Experiment gives TiZrO4 (columbite-type (alpha-PbO2), disordered cations, Pbcn) a bulk modulus of 144 GPa (ceramic, 300 K, high-pressure x-ray diffraction). Calculations on TiZrO4 [C2/c] with r²SCAN+rVV10 yield a B_0 of 231 GPa. Calculations on YCu [Pm-3m] with r²SCAN+rVV10, for the best-conducting or the mean polarisation (remark: above a zero of ε1 at 2.19 eV that is too damped to count) yield an energy of the first plasmon for the polarisation of highest conductivity or averaged over polarisations of 10.46 eV. With DFT (r2SCAN), we obtain for InAgMg2 [P4/mmm] a volume per atom of 20 Å³/atom. With DFT (r2SCAN), we obtain for a (11-22)-oriented surface of hexagonal Mn5Si3 a surface energy σ of 1.7 J/m^2.